Simulation summary

Task: estimate the DFT-PBEsol result for Mn4Fe (I4/m) (remark: doubtful: it relaxed to a cell whose proportions differ from the given one's by over 8%).
Answer: N(E) within ~0.2 eV of E_F 1.399 states/eV per atom, spin polarization around the Fermi energy 41.58 % and maximum local spin moment 2.180 μB

Q: What does rVV10 give for 2H-MoTe2 (P63/mmc) (+1.5% biaxial strain in the (11-20) plane, other dimensions held)?
A: The direction-averaged hole mass m_h (harmonic mean) is 1.428 m0, the elastic strain energy is 3.349 meV/atom and the mean in-plane stress σ_∥ (positive = tensile) is 1.283 GPa.

Q: What does DFT (r2SCAN) give for Sr4ZnCdSi4O2S12 (P-4) ([100] axis strained uniaxially by +1%)?
A: The cell volume per atom is 23.1 Å³ per atom.

Task: estimate the rigid-ion Morse (force field) result for Ba2SrTi3O9 (Amm2) (-3% isotropic strain within the (010) plane) (remark: doubtful).
Answer: cell volume per atom 12.1 Å³ per atom

Task: estimate the hybrid DFT (HSE06) result for Al7N3P3As (Imm2) (fixed Ga7N3P3As cell).
Answer: theoretical min. direct gap 0.947 eV

Task: estimate the optB88-vdW result for ordered Ta0.5Nb0.5N (P-3m1) (+0.75% isotropic strain within the (11-20) plane).
Answer: N(E) within ~0.2 eV of E_F 0.272 states/eV per atom, elastic strain energy 2.195 meV/atom and mean in-plane stress σ_∥ (positive = tensile) 4.429 GPa

Task: estimate the G0W0+BSE result for Cs2SiF6 (Fm-3m).
Answer: binding energy of the lowest zero-momentum exciton 1.655 eV and real part of the complex refractive index at 589 nm with excitonic effects 1.433
Measurements on Cs2SiF6 (Fm-3m) find a refractive index of 1.38 (at 589.3 nm).

Task: estimate the DFT (r2SCAN) result for In5Sn3 (P4/mmm) (remark: doubtful).
Answer: N(E) within ~0.2 eV of E_F 0.412 states/eV per atom

Q: What does PET-OMat-S (machine-learned potential) give for InSc2BSb4 (P-4m2)?
A: The cell volume per atom is 30.8 Å³ per atom.

Task: estimate the DFT (r2SCAN) result for IrInS4 (P2/m) (on the lattice of IrAuS4).
Answer: shear modulus (VRH average) 35.08 GPa, Young's modulus E in the Hill approximation 87.71 GPa, polycrystalline Poisson's ratio ν (Hill average) 0.250, polycrystalline longitudinal sound velocity 4.069 km s⁻¹ and polycrystalline shear wave velocity 2.349 km s⁻¹

Task: estimate the GW (G0W0@HSE06) result for CuHg2AlTe4 (Pmn21) (uniaxial [100] strain of -3%, laterally clamped).
Answer: strong-absorption onset (α = 10 μm⁻¹) 2.263 eV, R(589 nm) 31.72 %, real refractive index (589 nm) 3.542, imaginary part of the refractive index at 589 nm 0.346, real refractive index (193 nm) 1.844 and imaginary part of the refractive index at 193 nm 2.320

Q: What does hybrid DFT (HSE06) give for ordered Mg0.8Hg0.2Se (R-3m)?
A: The strong-absorption onset (α = 10 μm⁻¹) is 2.788 eV, the R(589 nm) is 24.94 %, the real refractive index (589 nm) is 2.994, the imaginary part of the refractive index at 589 nm is 0.054, the real refractive index (193 nm) is 2.155 and the imaginary part of the refractive index at 193 nm is 2.319.